DFT results

A neutral vacant tin site (VSn) in trigonal La<sub>3</sub>PdSn<sub>3</sub>Ge<sub>2</sub> (lanthanum palladium tin germanide) (P31m, No. 157) (27-atom cell) was studied in optB88-vdW, where its density of states within about 0.4 eV of the Fermi level equals 0.533 states/eV per atom.

Within PBEsol, tetragonal intermetallic Ir<sub>4</sub>Co<sub>5</sub> (I4/mmm, No. 139) is found to have a density of states within about 0.2 eV of the Fermi level of 1.406 states/eV per atom, a spin polarisation near the Fermi level of -5.66 % and a largest spin moment on one atom of 1.181 μB.

hexagonal Hf<sub>4</sub>C<sub>2</sub>SbTe (P-6m2, No. 187) was studied in HISS, where its density of states within about 0.4 eV of the Fermi level equals 0.231 states/eV per atom.

Within r2SCAN, a neutral vacant phosphorus site (VP) (site 3 of 4) in trigonal Al<sub>3</sub>In<sub>3</sub>P<sub>4</sub>As<sub>2</sub> (P3m1, No. 156) (36-atom cell) (remark: doubtful) is found to have a net spin moment of the cell of 1 μB.

Within WC, monoclinic ordered Zn<sub>0.5</sub>Cd<sub>0.5</sub>Se<sub>2</sub> (P2<sub>1</sub>/c, No. 14) (remark: doubtful: it includes the strain energy of another functional's geometry) is found to have a formation energy of -0.33 eV per atom.

tetragonal intermetallic ScTi<sub>2</sub>Co<sub>3</sub> (P4/mmm, No. 123) was studied in rVV10, where its volume equals 14.1 Å³ per atom.

Within HSE06, a magnesium atom occupying a hafnium lattice site (MgHf) in baddeleyite-type hafnium oxide (1 in 8) is found to have a calculated widest gap near the Fermi level of 3.705 eV, a calculated gap between filled and empty levels of 1.781 eV, a net spin moment of the cell of 2 μB and a largest spin moment on one atom of 0.803 μB. When undoped HfO2 (P21/c) is measured, the band gap is 5.9 eV.

orthorhombic Zn<sub>4</sub>HgSTe<sub>4</sub> (Imm2, No. 44) was studied in HSE06, where its lattice constant a equals 4.320 Å, its lattice constant b equals 21.45 Å, its lattice constant c equals 6.091 Å, its density equals 5.912 g/cm³, its mean distance to the nearest neighbour equals 2.557 Å and its shortest distance between two atoms equals 2.347 Å.

The (010) surface of V5Cu (Cmmm) (6.0 Å film) was studied in PBEsol, where its work function equals 4.93 eV.

Within HSE06, SrRuIrSi2 (I-4m2) (remark: doubtful: it includes the strain energy of another functional's geometry) is found to have a formation energy of -0.91 eV per atom.

Sc3Zr2N4 (R-3m) was studied in r2SCAN, where its formation energy equals -1.88 eV per atom.

Within r²SCAN+rVV10, a sheet of Y2CI2 (P-3m1) (2 layers) is found to have an electron affinity of 4.55 eV.

Within rVV10, a sheet of GaAl2Te3 (C2/m) (2 layers) is found to have an ionization energy of 5.13 eV.

tetragonal Mg<sub>2</sub>TeSO<sub>8</sub> (P-4m2, No. 115) was studied in r2SCAN, where its median energy of the optical transitions equals 11.54 eV and its energy of mixing from MgSO4 and MgTeO4 in the F-43m structure equals 14.90 meV/atom.

The (100) surface of Ba2Sr2P2O (I4/mmm) (4.8 Å film) was studied in SG4, where its electron affinity equals 1.33 eV.

A silver atom occupying a cadmium lattice site (AgCd) in tetragonal CdZn<sub>2</sub>Se<sub>3</sub> (cadmium zinc selenide) (I-4m2, No. 119) (1 in 5) was studied in SevenNet-0+D3(BJ) (machine-learned potential), where its substitution energy equals 1.21 eV.

A neutral vacant barium site (VBa) in tetragonal intermetallic Ba<sub>2</sub>YAg<sub>3</sub>Bi<sub>4</sub> (P-4m2, No. 115) (30-atom cell, from the pure elements) was studied in SevenNet-0 (machine-learned potential) (remark: doubtful: it relaxed to a cell whose proportions differ from the given one's by over 8%), where its formation energy equals 2.65 eV.

Within HSEsol, orthorhombic Co<sub>2</sub>Si (dicobalt silicide) (Pnma, No. 62) is found to have a density of states within about 0.4 eV of the Fermi level of 0.314 states/eV per atom, a spin polarisation near the Fermi level of -25.99 % and a largest spin moment on one atom of 1.390 μB.

Within HISS, the (100) surface of tetragonal Mg<sub>2</sub>AgGaSe<sub>4</sub> (magnesium silver gallium selenide) (I-42m, No. 121) (6.0 Å film) is found to have a calculated band gap of 2.59 eV.

Within MACE-MPA-0 (machine-learned potential), a neutral vacant titanium site (VTi) in tetragonal intermetallic TiNbCo<sub>4</sub>Ag<sub>2</sub> (P-4m2, No. 115) (32-atom cell, from the pure elements) is found to have a formation energy of 2.29 eV.

A lead atom occupying an indium lattice site (PbIn) in orthorhombic Sr<sub>5</sub>InGe<sub>2</sub> (strontium indium germanide) (Fmmm, No. 69) (1 in 4) was studied in PBEsol, where its substitution energy equals -0.76 eV.

Within r²SCAN+rVV10, the monoclinic intermetallic Cr<sub>3</sub>Pd<sub>7</sub>(010) surface (C2/m, No. 12) (7.7 Å film) (remark: not the ground state) is found to have a calculated band gap of 0.00 eV.

A neutral Al vacancy (14-fold site) in Rh2NiAl3 (P4/mmm) (24-atom cell) was studied in HSE12s, where its density of states within about 0.4 eV of the Fermi level equals 0.221 states/eV per atom.

Within PET-MAD-S 1.6+D3(BJ) (machine-learned potential), the orthorhombic ordered Mg<sub>0.5</sub>Hg<sub>0.5</sub>Se(100) surface (Pna2<sub>1</sub>, No. 33) (11.1 Å film) is found to have a surface energy of 0.43 J/m².